First-principles data

DFT-PBE gives ScBi2AlO6 (space group #146) a unit-cell edge length a of 5.606 angstrom, a cell length c of 14.08 angstrom, a mass density of 7.613 g/cm³, a mean distance to the closest neighbouring atom of 2.034 angstrom, a smallest first-neighbour distance of oxygen of 1.917 angstrom and a maximum distance from O to its first-shell neighbors of 2.043 angstrom.
DFT-PBEsol predicts that ordered Mg0.75Zn0.25O (space group #15) has an enthalpy of formation of -2.5 eV atom⁻¹.
rigid-ion Morse (force field) gives ordered Mg2Sn0.5Si0.5O4 (space group #156) a volume of 12 Å^3/atom.
Experiment gives unstrained LiCrS2 (P-3m1) a volume of 15.57 Å³/atom (diffraction). DFT-PBEsol gives LiCrS2 (space group C2/m) (-1.6% biaxial strain in the (001) plane) a volume of 15 Å^3/atom.
HSE06@PBE predicts that RbInClBr (space group #99) has a calculated smallest direct gap of 3.684 eV.
PBEsol+D3(BJ) predicts that MgGeO3 (space group R32) (+1.6% biaxial strain in the (11-20) plane) (remark: doubtful) has a directional harmonic mean hole mass ⟨1/m_h*⟩⁻¹ of 2.404 mₑ.
DFT-PBE gives ordered Hg0.5Zn0.5S (space group #160) (+3% biaxial strain in the (0001) plane, other dimensions held) an elastic strain energy of 14.99 meV per atom and a half-trace of the in-plane stress tensor (compression negative) of 3.342 GPa.
HSE06@PBE predicts that ordered Sn0.2Ge0.1Si0.7 (space group #8) (-2% biaxial strain in the (010) plane) has a calculated smallest direct gap of 0.983 eV.
DFT-PBEsol gives ZrTa2Nb3N6 (space group #8) an enthalpy of formation of -1.4 eV atom⁻¹.
DFT-PBEsol gives SrFeO2 (space group P4/mmm) (+0.8% biaxial strain in the (001) plane) a (001) out-of-plane strain of -0.636 %.
EAM (force field) gives CoPt3Ni2 (space group C2/m) (remark: without LO-TO splitting) a highest phonon wavenumber at q = 0 (without LO–TO splitting) of 254 cm-1.
PET-OMat-S (machine-learned potential) predicts that Sn3S2Se (space group I4/mmm) has an enthalpy of formation of -0.4 eV atom⁻¹.
Experimentally, TmCd (Pm-3m) has a volume of 24.21 Å³/atom (diffraction). SevenNet-l3i5 (machine-learned potential) gives B2 TmCd a volume of 25 Å^3/atom.
DFT (r2SCAN) gives Hg2O (mercury(I) oxide) (space group #224) (remark: doubtful) a mean density of states in a window of roughly ±0.2 eV centred on E_F of 0.277 states/eV per atom.
HSE06@PBE gives hexagonal lithium phosphide (space group #194) a calculated energy gap of 1.4 eV.
rev-vdW-DF2 gives VSn2S5Se (space group #156) a mean density of states in a window of roughly ±0.2 eV centred on E_F of 0.248 states/eV per atom, a spin polarization P close to the Fermi level of 90.56 % and a maximum site-projected spin moment of 1.169 μB.